Calculated properties

With DFT-r2SCAN, we obtain for a neutral As monovacancy (site 5 of 5) in Al2Ga4PAs5 in Pm, no. 6 (24-atom cell, from the pure elements) an E_f of 4.2 eV.

With DFT-HSE06, we obtain for ordered Ba0.5Sr0.5S6 in C2, no. 5 an energy relative to the composition-weighted average of BaS6 and SrS6 in their C2/c forms of 0.296 meV per atom.

With DFT-r2SCAN, we obtain for a substitutional Cd impurity at the Ga site in Al5GaAg in P4/mmm, no. 123 (1 in 4) a density of states within about 0.4 eV of the Fermi energy of 0.379 states/eV per atom.

Calculations on Fr5HF4 in I4/m, no. 87 with DFT-HSE06 yield a theoretical maximum gap around the Fermi energy of 3.764 eV and a theoretical HOMO-LUMO gap of 3.764 eV.

Calculations on Sc5As2Se2 in Cmce, no. 64 with DFT-r2SCAN yield a unit-cell parameter a of 13.52 Å, a lattice constant b of 7.216 Å and a lattice parameter c of 7.224 Å.

Calculations on ordered Cs0.5Rb0.5PbBi in Imm2, no. 44 with DFT-PBEsol yield a density of states within about 0.2 eV of the Fermi energy of 0.190 states/eV per atom, a modulus of rigidity (Hill average) of 8.94 GPa, an aggregate Young's modulus Y (VRH) of 21.58 GPa, a νH of 0.207, a longitudinal sound velocity vl (polycrystalline) of 1.789 km s⁻¹ and a polycrystalline transverse sound velocity of 1.087 km s⁻¹.

Measurements on InAs (F-43m) find a band gap of 0.42 eV (at 2 K, by photoluminescence, on a single crystal). With DFT-HSE06, we obtain for the (001) surface of InAs in P42/mnm (4.3 Å film) a theoretical band gap of 2.3 eV.

Calculations on In6P2As3Sb in P2/m, no. 10 with r2SCAN-L yield a density of states within about 0.4 eV of the Fermi energy of 0.467 states/eV per atom.

Calculations on a substitutional As impurity at the O site (site 2 of 2) in trirutile-type magnesium tantalate (1 in 24) with DFT-PBEsol yield a theoretical HOMO-LUMO gap of 0.475 eV.

Calculations on a substitutional Mg impurity at the Ga site (site 3 of 4) in ordered In0.2Ga0.8P0.8As0.2 in Imm2, no. 44 (1 in 12) with DFT-PBEsol yield an energy of substitution of 0.6 eV.

Calculations on a neutral At monovacancy in Tl3OAt in P6_3/mmc, no. 194 (30-atom cell) with DFT-r2SCAN yield an average outward displacement of the defect's nearest neighbors of -0.007 Å and a maximum host-atom displacement Δr_max of 0.104 Å.

With DFT (LDA), we obtain for GaFe2Ti in Fm-3m, no. 225 a density of states within about 0.2 eV of the Fermi energy of 0.929 states/eV per atom, an average electron speed at the Fermi level of 2.027 10⁵ m/s, a spin polarisation in the vicinity of the Fermi level of -68.00 % and a largest local magnetic moment (spin contribution) of 0.517 μ_B.

Calculations on IrV2Ti (110) in Ama2, no. 40 (9.8 Å film) with MS0 yield a density of states within about 0.2 eV of the Fermi energy of 1.010 states/eV per atom.

With DFT-HSE06, we obtain for a two-dimensional (2D) nanosheet of CdI2-type cobalt bromide (4 layers) a net spin moment of 1.0 Bohr magnetons per atom.

Calculations on Ni2PtFe3 (110) in P4/mmm, no. 123 (5.5 Å film) with DFT (LDA) (remark: doubtful: it includes the strain energy of another functional's geometry) yield a surface energy per unit area of 3.1 J/m².

Calculations on F substituting for O (next to 2 Pt and 1 Ti) in TiPtO4 in I41md (1 in 24) with DFT-r2SCAN yield a unit-cell parameter a of 6.524 Å, a lattice parameter c of 6.101 Å, a mean dopant-site bond length (CN = 3) of 2.125 Å and a change in cell volume per atom of 1.087 %.